Simulation summary

- TaSnSi6C4Ge4 [Amm2]: LDA mean density of states in a window of roughly ±0.4 eV centred on E_F 0.302 states/eV per atom
- rhombohedral lutetium(III) selenide [#148]: r2SCAN density 7.007 g/cm^3, average nearest-neighbor distance 2.774 Å, a 6.971 Å, unit-cell parameter c 19.83 Å, average nearest-neighbor distance at the 6-coordinate Lu site 2.812 Å
- monoclinic C8H4As2 [#14], external pressure of 4 GPa: TASK CBM effective mass 0.66 mₑ
- monoclinic Mg2MnO6W [#14], (001)-layered antiferromagnetic order: GAM net spin moment 0.00 μ_B/atom
- hexagonal GeNi3SiTi [#187], external pressure of 2 GPa: PBEsol mean density of states in a window of roughly ±0.2 eV centred on E_F 0.706 states/eV per atom
- cubic TiS2 [Fd-3m]: r2SCAN volume per atom 19.7 Å^3/atom [experiment: TiS2 (C2/m): volume 39.12 Å³/atom (diffraction)]
- monoclinic ordered Ga0.25In0.25Al0.5N [#12], in the ScInAl2N4 lattice: r2SCAN Θ_D (elastic) 682.1 K
- orthorhombic BiC2Cl4N3 [#63]: rVV10 mean density of states in a window of roughly ±0.4 eV centred on E_F 0.546 states/eV per atom
- D022 NbPd3: WC mean density of states in a window of roughly ±0.2 eV centred on E_F 0.482 states/eV per atom, mean Fermi velocity ⟨v_F⟩ 4.485 10⁵ m/s
- rhombohedral F6MoNi [#148], +2.4% strain along [0001], no Poisson relaxation: MACE-MPA-0 (machine-learned potential) energy difference ΔE with respect to the unstrained lattice 2.073 meV/atom, longitudinal stress in uniaxial tension (+) or compression (−) 1.957 GPa
- C10H10Cl2HgN6O2 [P-1]: vdW-DF-cx (remark: doubtful) orientationally averaged effective hole mass (harmonic average) 1.737 mₑ
- rhombohedral Al3As7Ga4 [#146]: HSE06 calculated band gap 1.98 eV
- monoclinic C7H3F2N [#11], external pressure of 1.5 GPa: optB88-vdW calculated min. direct gap 3.369 eV
- LaReIn5 [P4/mmm]: LDA E_f -0.14 eV/atom
- monoclinic CoCu11 [#12]: PBEsol calculated band gap 0.00 eV
- MoAgCl6 [R-3], +2% uniaxial strain along [1-100]: PET-OMat-S (machine-learned potential) energy difference ΔE with respect to the unstrained lattice 0.350 meV/atom, longitudinal stress in uniaxial tension (+) or compression (−) 0.211 GPa
- tetragonal ordered CaHf0.5Ti0.5O3 [#87], external pressure of 1.5 GPa: PET-MAD-S 1.6+D3(BJ) (machine-learned potential) volume per atom 11.8 Å^3/atom
- monoclinic Ag2Cd3Y2 [#12]: PBEsol calculated band gap 0.00 eV
- ZnCdTaN3 [Cm]: SevenNet-0+D3(BJ) (machine-learned potential) E_f -0.44 eV/atom
- orthorhombic GeNO2Y [#24]: PBEsol CBM effective mass 0.39 mₑ
- orthorhombic Al2B2Mn3 [#65], without spin polarization: PBEsol a 2.873 Å, lattice parameter b 16.71 Å, unit-cell parameter c 2.833 Å, density 5.870 g/cm^3, average nearest-neighbor distance 2.105 Å
- tetragonal CoCu3NiPt [#99]: SevenNet-l3i5 (machine-learned potential) (remark: without LO-TO splitting) highest Γ-point phonon frequency 296 1/cm
- Zr2Pt2Se7Te [P3m1], +2.4% shear strain between [1-100] and [11-20]: rev-vdW-DF2 mean density of states in a window of roughly ±0.4 eV centred on E_F 0.290 states/eV per atom, energy difference ΔE with respect to the unstrained lattice 1.894 meV/atom, tangential stress 1.069 GPa
- Si4CSn3 [R3m], at 2 GPa: LDA mean density of states in a window of roughly ±0.2 eV centred on E_F 0.173 states/eV per atom